Simulation summary

compound & space group & system & experimental value & method & result \\
\hline
LiPF6 & R-3 & - & density = 2.84 g/cm³ & r2SCAN+rVV10 & ρ_calc 3.09 g/cm^3; ΔE vs. competing phases -80 meV per atom; cohesive energy 4.31 eV atom⁻¹ \\
Sc4Sb3Te & Cmmm & - & - & r²SCAN & mean atomic volume 25 Å^3/atom \\
Mg2VCl6 & C2/m & - & - & r2SCAN+U+rVV10 & highest magnetic moment on any atom 2.49 Bohr magnetons; magnetic polarization J 0.00 T; energy of the lowest non-ferromagnetic order relative to the ferromagnetic state -14 meV per magnetic atom \\
La2RuRh4B4 & Fmmm & - & - & r²SCAN & mean atomic volume 14 Å^3/atom \\
Nb3Mo2Ru & P-3m1 & - & - & r²SCAN & shear modulus μ 102 GPa; Young modulus 268 GPa \\
Hf9Mo4Co & P63/mmc & (10-11) surface, no spin & - & r²SCAN & work function Φ 3.8 eV \\
CaSnGeO5 & C2/c & - & - & HSE & κ_ph(300 K) along a from HSE06 Boltzmann transport calculations 2.10 W/(m K); HSE06-BTE κ_l ∥ b at room temperature 1.78 W/(m K); κ_L,c (300 K, BTE, HSE06) 2.08 W/(m K); κ-weighted median phonon MFP (HSE06, BTE, 300 K) 4.0 nm; direction-averaged LTC in the isotopically pure limit at room temperature (phonon BTE at the HSE06 level) 2.09 W/(m K); 4ph share of the total scattering rate of heat-carrying phonons at room temperature (HSE06 phonon BTE) 21.1 % \\
LuBiO3 (11-20) surface & R3c & - & - & r2SCAN+rVV10 & surface energy 1.2 J m-2 \\
chalcopyrite-ordered GaSb0.5As0.5 & - & gap: HSE06, wavelength: 589, thickness: 500 & - & r²SCAN & calculated Kane energy parameter of the lowest vertical band-to-band transition 6.09 eV \\
Sc5Zn2Sb & Cmcm & - & - & r²SCAN & ρ_calc 4.59 g/cm^3; ΔE vs. competing phases 54 meV per atom; cohesive energy 3.70 eV atom⁻¹; DOS(E_F) 0.73 per eV per atom \\
Sc2MnH6 & Fm-3m & - & - & r²SCAN & mean atomic volume 8 Å^3/atom \\
Nd2Y & R-3m & - & - & r²SCAN & mean atomic volume 35 Å^3/atom \\
V4AlSiC2 & P-6m2 & - & - & r²SCAN & bulk modulus B 199 GPa \\
TiO2-II & Pbcn & - & density = 4.39 g/cm³ (srilankite); TiO2 (phase not stated): cohesive energy = 6.45 eV per atom (heats of formation) & r²SCAN & ρ_calc 4.33 g/cm^3; ΔE vs. competing phases 8 meV per atom; cohesive energy 6.76 eV atom⁻¹ \\
ScIn2Se4 & R-3m & - & - & r2SCAN+rVV10 & formation energy per atom -1.0 eV atom⁻¹ \\
strontianite (strontium carbonate) & Pnma & - & volume = 12.95 Å³/atom (diffraction) & HSE06+D3 & mean atomic volume 13 Å^3/atom \\